Calculated properties

| crystal | symmetry | system | theory | remark | result | measured |
|---|---|---|---|---|---|---|
| SnPtS4 | - | sheet, +3% uniaxial strain along a shortest lattice vector | BLYP | - | electron affinity 4.86 eV | - |
| MgZnO2 (magnesium zinc oxide) | P3m1 | -3% biaxial strain in the (10-10) plane | r2SCAN+D4 | - | mean electronic dielectric constant ε∞ 3.691; n_avg (long-wavelength limit, mean over directions) 1.921 | - |
| ZrRuSi (zirconium ruthenium silicide) | P-62m | at 6 GPa | DFT (LDA) | - | calculated band gap 0.00 eV | ZrRuSi (Fe2P type, P-62m) at ambient pressure: band gap 0 eV (a metal, no gap) |
| rock-salt AgBr | Fm-3m | +1% biaxial strain in the (111) plane | PET-MAD-S 1.6+D3(BJ) (machine-learned potential) | - | lowest optical phonon frequency at Γ (imaginary shown as negative) 81.01 cm⁻¹ | - |
| Zn2SiO4 phase II | - | +2.25% shear strain between [110] and [001] | DFT-PBE | - | energy relative to the unstrained structure 1.246 meV atom⁻¹; τ 1.502 GPa | - |
| Re-Cr compound Re2Cr | P-3m1 | -2.4% biaxial strain in the (10-10) plane | PET-MAD-S 1.6 (machine-learned potential) | - | energy relative to the unstrained structure 25.93 meV atom⁻¹; avg. in-plane stress (+ = tension) -12.57 GPa | - |
| CaCo2O3 | Pmmn | - | DFT (r2SCAN) | - | calculated band gap on the k-point mesh, which may exceed the true gap (0 if below 0.1 eV) 1.22 eV | - |
| Ta6WSi7 (tantalum tungsten silicide) | C2/m | - | DFT (r2SCAN) | - | volume 15.9 Å^3/atom | - |
| quartz (SiO2) | P3_221 | -0.5% biaxial strain in the (0001) plane | DFT-PBE | - | energy relative to the unstrained structure 0.329 meV atom⁻¹; avg. in-plane stress (+ = tension) -0.401 GPa | - |
| AlB2-type CaSi2 | P6/mmm | - | DFT-PBEsol | - | DOS near EF (about ±0.2 eV) 0.513 states/eV per atom | - |
| ScInGa2O6 (scandium indium gallium oxide) | R3 | +1% uniaxial strain along [1-100] | DFT-PBEsol | - | energy relative to the unstrained structure 0.675 meV atom⁻¹; applied uniaxial stress (σ > 0 for tension) 2.150 GPa | - |
| willemite-II Si3N4 | - | - | MACE-MPA-0 (machine-learned potential) | - | volume 9.8 Å^3/atom | Si3N4 (P63/m): volume 10.39 Å³/atom (150 K, diffraction) |
| ZrSn3S8 | - | sheet | rSCAN | - | electron affinity 5.92 eV | - |
| Ba3PbF8 (barium lead fluoride) | Pm-3m | - | DFT-PBE | - | lowest optical phonon frequency at Γ (imaginary shown as negative) 62.62 cm⁻¹; mean electronic dielectric constant ε∞ 2.555; n_avg (long-wavelength limit, mean over directions) 1.598; birefringence n∥ − n⊥ relative to the optic axis 0.000 | - |
| Al2TeSe | R3m | - | HSE06@PBE | - | calculated lowest direct bandgap 1.990 eV | - |
| Ni-Re-Sn compound Ni2ReSn | Fm-3m | on the lattice of Ni2MnSn | DFT-PBE | - | magnetic moment 0.37 μB per atom | - |
| GaAlAsSb | Pmm2 | -1% biaxial strain in the (001) plane | DFT (r2SCAN) | - | calculated lowest direct bandgap 0.618 eV | - |
| HfZrTiN3 (hafnium zirconium titanium nitride) | P3m1 | +3% biaxial strain in the (0001) plane | PET-OMAD-S (machine-learned potential) | - | energy relative to the unstrained structure 21.95 meV atom⁻¹; avg. in-plane stress (+ = tension) 10.76 GPa | - |
| VIr2NbO8 (vanadium iridium niobium oxide) | Imm2 | - | MACE-MPA-0 (machine-learned potential) | doubtful: it relaxed to a cell whose proportions differ from the given one's by over 8% | volume 11.3 Å^3/atom | - |
| LiYZr2O6 (lithium yttrium zirconium oxide) | Amm2 | - | SevenNet-0 (machine-learned potential) | - | lowest optical phonon frequency at Γ (imaginary shown as negative) -184.4 cm⁻¹ | - |
| CsBiO3 (cesium bismuth oxide) | Pm-3m | - | PW91 | doubtful | DOS near EF (about ±0.2 eV) 0.657 states/eV per atom | - |
| Ta3Nb3C2N4 | Cm | +1% biaxial strain in the (001) plane | DFT-PBEsol | - | lattice parameter a 12.21 Å; cell parameter along the b axis 3.027 Å; c-axis length 7.472 Å; crystal density 11.64 g/cc; mean nearest-neighbour distance 2.186 Å; minimum first-shell distance around C 2.172 Å | - |
| cubic BaF2 | Fm-3m | - | DFT-PBE | doubtful | calculated band gap 6.59 eV | band gap 10.5 eV |
| TiS2 (titanium sulfide) | P-3m1 | -1.5% biaxial strain in the (0001) plane | DFT (LDA) | - | DOS near EF (about ±0.2 eV) 0.229 states/eV per atom; mean carrier speed at the Fermi energy 3.953 10⁵ m/s; energy relative to the unstrained structure 4.684 meV atom⁻¹; avg. in-plane stress (+ = tension) -2.827 GPa | - |